Simulation summary

DFT (PBEsol) gives Zr2TaNbGe2 in Immm (+1.2% biaxial strain in the (001) plane) a volume of 18.5 Å3/atom.
PET-OMat-S (machine-learned potential) gives Ti3Pt2NiSi3 in No. 156 (-1% uniaxial strain along [11-20]) a volume of 16.2 Å3/atom.
r2SCAN meta-GGA predicts that ordered Ni2CuIn0.5Ga0.5 in No. 139 has a volume of 12.2 Å3/atom.
DFT (PBEsol) gives Cd5Hg2S7 in No. 160 a volume of 25.0 Å3/atom.
PET-OMAD-S+D3(BJ) (machine-learned potential) gives GaAlAs2 in C2/m a volume of 22.6 Å3/atom.
DFT (PBEsol) gives Co2Pt in C2/m (spins parallel) a volume of 12.3 Å3/atom.
PET-MAD-S 1.6 (machine-learned potential) predicts that In4GaP4Bi in No. 160 has a volume of 26.7 Å3/atom.
SG4 gives Li2BaSiSe4 in I-42m a volume of 24.2 Å3/atom.
r2SCAN meta-GGA predicts that TiAlTa2O8 in No. 82 has a volume of 10.0 Å3/atom.
HISS gives CdLaAu2Zn2 in P-3m1 a volume of 20.9 Å3/atom.
HSE06 hybrid DFT predicts that Sr2UCdO6 in No. 225 has a volume of 15.5 Å3/atom.
MACE-MPA-0 (machine-learned potential) gives In4BNP4 in No. 160 a volume of 21.2 Å3/atom.
DFT (PBEsol) predicts that V4W4Sn in No. 44 (at 8 GPa) has a volume of 14.5 Å3/atom.
rev-vdW-DF2 predicts that WTaSSe3 in No. 12 has a volume of 20.7 Å3/atom.
HSE06+D3 predicts that C8H10N14O4 in P-1 (+1% biaxial strain in the (001) plane) has a volume of 10.1 Å3/atom. When unstrained C8H10N14O4 (P-1) is measured, the volume is 9.96 Å³/atom (150 K, diffraction).
HSE06+D3 predicts that C26H18Se2 in No. 2 has a volume of 10.7 Å3/atom. As measured, C26H18Se2 (P-1) has a volume of 11.06 Å³/atom (292 K, diffraction).
PET-OMat-S (machine-learned potential) predicts that Zr6In2N in P4/mmm (-1% uniaxial strain along [110]) has a volume of 20.2 Å3/atom.
DFT (PBEsol) predicts that Ba2CaSe3 in No. 164 has a volume of 31.7 Å3/atom.
DFT (PBEsol) gives ScRhGeAl4 in No. 123 a volume of 16.6 Å3/atom.
PET-OMat-S (machine-learned potential) gives Mg3TeSe2 in No. 71 (+1% biaxial strain in the (010) plane) a volume of 23.2 Å3/atom.
MACE-MPA-0 (machine-learned potential) gives BeAg2SnTe4 in No. 1 a volume of 31.2 Å3/atom.
vdW-DF2 gives Al3BN2P2 in P3m1 a volume of 13.8 Å3/atom.
rev-vdW-DF2 predicts that WTa3Se8 in No. 187 has a volume of 21.8 Å3/atom.
MACE-MPA-0 (machine-learned potential) predicts that PuNi5 in No. 191 (+0.5% biaxial strain in the (0001) plane) has a volume of 13.8 Å3/atom. In the lab, unstrained PuNi5 (P6/mmm) shows a volume of 13.62 Å³/atom (diffraction).
PET-MAD-S 1.6 (machine-learned potential) predicts that V10NbW in No. 12 (C2/m order) has a volume of 14.2 Å3/atom.
SevenNet-0 (machine-learned potential) predicts that CsCl-type RhIn has a volume of 17.0 Å3/atom. In experiments on RhIn (Pm-3m), the volume is 16.32 Å³/atom (diffraction).
LDA+U predicts that ordered NaZnGe0.5Sn0.5 in No. 187 has a volume of 19.7 Å3/atom.
MACE-MPA-0 (machine-learned potential) gives Ca2Ni6Cu3Ag in No. 44 (+0.75% uniaxial strain along [001]) a volume of 14.9 Å3/atom.
PET-OMAD-S+D3(BJ) (machine-learned potential) predicts that TaNb2VN4 in No. 25 (+1% biaxial strain in the (001) plane) has a volume of 10.0 Å3/atom.
PET-OMat-S (machine-learned potential) gives Cd2HgS3 in Cc a volume of 26.4 Å3/atom.
PET-OMAD-S+D3(BJ) (machine-learned potential) predicts that AlF2Br in No. 12 (remark: doubtful: it relaxed to a cell whose proportions differ from the given one's by over 8%) has a volume of 19.6 Å3/atom.
r2SCAN meta-GGA predicts that TaAgCu in No. 129 (-1.5% uniaxial strain along [100]) has a volume of 15.7 Å3/atom.